First-principles data

r2SCAN gives Ta4SnC2Te (P-6m2) a V/N of 16.1 Å3/atom.
Measurements on unstrained Zn2TiO4 (P4322) find a volume of 10.81 Å³/atom (diffraction). PBEsol gives Zn2TiO4 (P4322) (-0.75% biaxial strain in the (001) plane) a V/N of 10.7 Å3/atom.
HSE06 gives HfIrMnSn (F-43m, cubic) a V/N of 16.0 Å3/atom.
MACE-MPA-0 (machine-learned potential) gives Ba2IrZnO6 (Fm-3m) a V/N of 13.9 Å3/atom.
In the lab, O3Y2 (Ia-3) shows a volume of 14.90 Å³/atom (295 K, diffraction). MS1 predicts that monoclinic O3Y2 (C2/m, monoclinic) has a V/N of 13.9 Å3/atom.
r2SCAN gives Nb3WTi2C6 (P-3m1) a V/N of 10.7 Å3/atom.
Experiment gives C10H4N2S2 (P-1) a volume of 12.78 Å³/atom (173 K, diffraction). r2SCAN+D3(BJ) gives C10H4N2S2 (P-1) a V/N of 12.3 Å3/atom.
GFN1-xTB (tight binding) gives In5GaAl2N2P6 (Cm) (+2% uniaxial strain along [001]) a V/N of 22.4 Å3/atom.
GFN1-xTB (tight binding) predicts that Ru8Ta (I4/mmm, tetragonal) (+1% uniaxial deformation along [001]) has a V/N of 14.1 Å3/atom.
vdW-DF3-opt2 gives KNbS3 (Pm-3m) a V/N of 22.6 Å3/atom.
GFN1-xTB (tight binding) predicts that Mo3NbSe7Te (P3m1, trigonal) (biaxially strained by +1% in the (0001) plane) has a V/N of 19.6 Å3/atom.
HSE06 predicts that Cd3Cl3Sb (Pm, monoclinic) has a V/N of 35.9 Å3/atom.
SevenNet-l3i5 (machine-learned potential) gives AgCu4Pd (F-43m, cubic) a V/N of 13.5 Å3/atom.
PET-OMat-S (machine-learned potential) predicts that SrCa3Zn2N2As2 (Pm) has a V/N of 20.9 Å3/atom.
PBEsol predicts that AsBMnO (Pmc21, orthorhombic) (P = 6 GPa) has a V/N of 12.1 Å3/atom.
HSE06+D3(BJ) gives NbSSe (R3m, rhombohedral) a V/N of 19.2 Å3/atom.
As measured, C7H10O5 (P1) has a volume of 8.71 Å³/atom (100 K, diffraction). r2SCAN+rVV10 gives C7H10O5 (P1) (remark: doubtful) a V/N of 8.3 Å3/atom.
HSE06 predicts that HfZn3Ga3 (R-3m) (-1.5% biaxial strain in the (0001) plane) has a V/N of 17.8 Å3/atom.
r2SCAN-L predicts that S3Sn (P4/nmm, tetragonal) has a V/N of 21.9 Å3/atom.
In the lab, unstrained B2Hf (P6/mmm) shows a volume of 9.90 Å³/atom (diffraction). r2SCAN predicts that AlB2-type B2Hf (+2% uniaxial deformation along [1-100]) has a V/N of 10.0 Å3/atom.
HSE06 gives AlFe14Ga (Cmmm, orthorhombic) (remark: doubtful) a V/N of 12.7 Å3/atom.
PET-OMat-S (machine-learned potential) predicts that KS (P-62m, hexagonal) has a V/N of 31.5 Å3/atom.
MACE-MPA-0 (machine-learned potential) predicts that Ba2AuN (Cmcm) (-2% biaxial strain in the (001) plane) has a V/N of 27.9 Å3/atom.
r2SCAN predicts that RuCu3Ga5 (I-4m2) (at 20 GPa) has a V/N of 13.6 Å3/atom.